Simulation summary

compound; space group; case; functional; remark; theoretical energy gap [eV]; measured
CdSnTeO6; P312; -; HSE06; -; 3.31; -
Si3GeSn2; P3m1; -; PBEsol; -; 0.00; -
ordered Cd0.2Hg0.8Te; Imm2; -; HSE06; -; 0.17; Cd0.2Hg0.8Te (alloy, F-43m): band gap 0.15 eV (295 K, standard empirical value)
CaMgSn; P4/nmm; -; HSE06; -; 0.16; -
MgYAlSi2; P3m1; -; HSE03; -; 0.00; -
Ca2Pt3Ag; R-3m; on the lattice of Ca2Pt3Cu; HSE06; -; 0.00; -
ZnMoN2; P63/mmc; +1.5% biaxial strain in the (10-10) plane, other dimensions held; HSE12s; -; 0.78; -
Cd4BeTe5; R3m; -; HSE06; -; 1.74; -
LiGaSe2; P-4m2; -; PBEsol; -; 1.29; LiGaSe2 (Pna21): band gap 3.34 eV (single crystal, 298 K)
Be4Se3O; P-43m; -; PBE0-1/3; -; 3.76; -
CaYIr2Rh2; Imm2; -; HSE06; -; 0.00; -
Cu2HgSnSe2Te2; Fmm2; -0.5% uniaxial strain along [010]; HSE06; doubtful; 0.24; -
TaCoCuAl; F-43m; -; HSE06; -; 0.44; -
BTe; Fmm2; -; HSE06+D3(BJ); -; 1.93; -
Mg2HgN2; I4/mmm; -; rev-vdW-DF2; -; 0.00; -
Ga2AlSbAs2; Cm; -; GW (G0W0@r2SCAN); -; 1.63; -
ordered Mg0.2Cd0.2Hg0.6Se; R3m; -; HISS; -; 0.86; -
ZnTe; P6422; +2.25% shear strain between [0001] and [1-100]; r2SCAN; -; 0.98; unstrained ZnTe (F-43m): band gap 2.26 eV (bulk)
ordered Ca2Zn0.5Cd0.5As2; Cm; -; rev-vdW-DF2; -; 0.83; -
GaPS2Se2; C2; -; N12; -; 1.94; -
stannite Cu2CdGeTe4; -; -; evGW@r2SCAN; -; 0.33; -
Al2GeS; I-42d; -; PBE0+SOC; -; 2.43; -
CdIn4Bi4S; R3m; -; r2SCAN+D4; -; 0.00; -
Pt2Mo-type VNi2; -; +0.8% biaxial strain in the (010) plane; AM05; -; 0.00; -